| compound | space group | case | method | remark | result | observed |
|---|---|---|---|---|---|---|
| GePb3C6 | R3m | - | DFT-LDA | - | heat of formation 1.15 eV per atom | - |
| Hf2ZrTiO8 | P-42m | -1.5% (001) biaxial strain | PET-OMat-S (machine-learned potential) | - | volume per atom 10.8 Å3/atom | - |
| LaIrIn5 | P4/mmm | +0.8% (001) biaxial strain | PET-MAD-S 1.6 (machine-learned potential) | - | strain energy per atom 1.014 meV/atom; avg. in-plane stress (+ = tension) 0.842 GPa | - |
| AgCuO | Cmme | - | DFT-LDA | - | crystallographic density Dx 7.396 g/cm3; avg. NN distance rNN 1.885 angstrom; cell parameter a 5.847 angstrom; b-axis length 7.489 angstrom; cell length c 3.844 angstrom; average Ag-site bond length (2 nearest neighbors) 2.071 angstrom | - |
| YBi2 | Cmce | - | PET-MAD-S 1.6 (machine-learned potential) | - | G_VRH 24.03 GPa; E_Hill 62.98 GPa | - |
| PtFe2 | P-3m1 | - | EAM (force field) | doubtful: it relaxed to a cell whose proportions differ from the given one's by over 8% | volume per atom 12.3 Å3/atom | - |
| CaMg2 | I4/mmm | - | LAK | - | D(E) averaged from about 0.2 eV below to about 0.2 eV above EF 0.446 states/eV per atom | - |
| In3P2As | Imm2 | - | PET-OMat-S+D3(BJ) (machine-learned potential) | - | G_VRH 28.88 GPa; E_Hill 74.76 GPa; Poisson's ratio from the Hill-averaged bulk and shear moduli 0.294; Vickers hardness predicted by an empirical model 4.361 GPa; aggregate compressional wave velocity VP 4.443 km s⁻¹; isotropic aggregate VS 2.398 km s⁻¹ | - |
| PVO4 | I4_1/a | - | PET-OMAD-S (machine-learned potential) | - | wavenumber of the lowest-lying optical phonon at the Brillouin zone centre (negative if imaginary) 76.06 1/cm | - |
| Ge2Bi2Te5 | Cm | +2% biaxial strain in the (100) plane, other dimensions held | PET-OMat-S (machine-learned potential) | - | strain energy per atom 6.162 meV/atom; avg. in-plane stress (+ = tension) 1.352 GPa | - |
| NaCoCl3 | Cmcm | +0.8% (001) biaxial strain | DFT (PBEsol) | - | volume per atom 19.4 Å3/atom | - |
| TlAlF4 | P4/mmm | - | DFT (PBE) | doubtful: it includes the strain energy of another functional's geometry | heat of formation -2.93 eV per atom | - |
| Hf5Al2C3 | R-3m | -1.2% (0001) biaxial strain | DFT (PBE) | - | strain energy per atom 5.241 meV/atom; avg. in-plane stress (+ = tension) -4.458 GPa | - |
| MgGa2O4 | R3m | - | DFT (PBEsol) | - | cell parameter a 5.891 angstrom; cell length c 14.38 angstrom; crystallographic density Dx 5.249 g/cm3; avg. NN distance rNN 1.934 angstrom; d_min(Ga–any atom) 1.889 angstrom | MgGa2O4 (spinel, Fd-3m): density 5.298 g/cm³ (X-ray density) |
| PbGeHf2O6 | P4/mmm | - | DFT (PBE) | doubtful | directionally averaged hole effective mass (harmonic mean) 1.769 m0 | - |
| Be2NiZnAl2 | Pm | at a pressure of 8 GPa | DFT (PBE) | - | volume per atom 12.3 Å3/atom | - |
| ZrTiO4 | Pmn2_1 | - | PET-OMat-S (machine-learned potential) | - | volume per atom 11.9 Å3/atom | - |
| Cu2Ge | P6_3/mmc | at a pressure of 6 GPa | PET-OMat-S (machine-learned potential) | - | volume per atom 13.1 Å3/atom | - |
| Sc2Ti2O7 | Fd-3m | on the lattice of Yb2Ti2O7 | MS2 | - | conduction-band effective mass 1.16 m0 | - |
| B1-MoN | - | - | PET-MAD-S 1.6 (machine-learned potential) | - | relative energy E_rel (reference: P63mc structure) 424.2 meV/atom | - |
| PtMoTe4 | P2/m | - | r2SCAN+rVV10 | - | heat of formation -0.16 eV per atom | - |
| Zr2Ti2Si3Ge | Pm | - | DFT (PBE) | - | volume per atom 16.7 Å3/atom | - |
| W3Ag | Cmmm | at 4.5 GPa | DFT (PBEsol) | - | cell parameter a 3.174 angstrom; b-axis length 4.358 angstrom; cell length c 9.049 angstrom; crystallographic density Dx 17.50 g/cm3; avg. NN distance rNN 2.695 angstrom; distance from tungsten to the closest atom in its first coordination shell 2.695 angstrom | - |
| TaW | Cmm2 | - | SCAN | - | D(E) averaged from about 0.2 eV below to about 0.2 eV above EF 0.697 states/eV per atom | - |
| CsCl-type SrCd | - | - | vdW-DF-cx | - | volume per atom 31.0 Å3/atom | volume 32.07 Å³/atom (diffraction) |
| ZnGaS2Cl | P2/m | - | DFT-LDA | - | computed bandgap 0.79 eV | - |
| TiMoSi2 | P2_1/m | -1.2% uniaxial strain parallel to [001] | MACE-MPA-0 (machine-learned potential) | doubtful: it relaxed to a cell whose proportions differ from the given one's by over 8% | strain energy per atom 0.875 meV/atom; uniaxial stress (tension positive) -1.600 GPa | - |
| HfSnS4 | Cmmm | (001) in-plane biaxial strain of +2%, no out-of-plane cell relaxation | PET-OMat-S (machine-learned potential) | - | strain energy per atom 8.101 meV/atom; avg. in-plane stress (+ = tension) 2.608 GPa | - |
| AgCuSn | I4mm | at a pressure of 16 GPa | DFT (PBE) | - | D(E) averaged from about 0.2 eV below to about 0.2 eV above EF 0.251 states/eV per atom; average electron speed at the Fermi level 11.10 10⁵ m/s | - |
| Fe3Sb | Pm-3m | - | PET-OMat-S (machine-learned potential) | without LO-TO splitting | highest optical phonon frequency at Γ 248 1/cm | - |
| LaZn2 | Imma | at a pressure of 2 GPa | r2SCAN meta-GGA | - | cell parameter a 4.637 angstrom; b-axis length 7.628 angstrom; cell length c 7.185 angstrom; crystallographic density Dx 7.049 g/cm3; avg. NN distance rNN 2.746 angstrom; distance from zinc to the closest atom in its first coordination shell 2.560 angstrom | LaZn2 (Imma): a = 4.677, b = 7.615, c = 7.749 Å (diffraction, on the paper's own axes) |
| double perovskite Ba2ScTaO6 | Fm-3m | P4/mmm order with 100% unlike pairs | DFT (PBE) | doubtful: it includes the strain energy of another functional's geometry | heat of formation -3.22 eV per atom | - |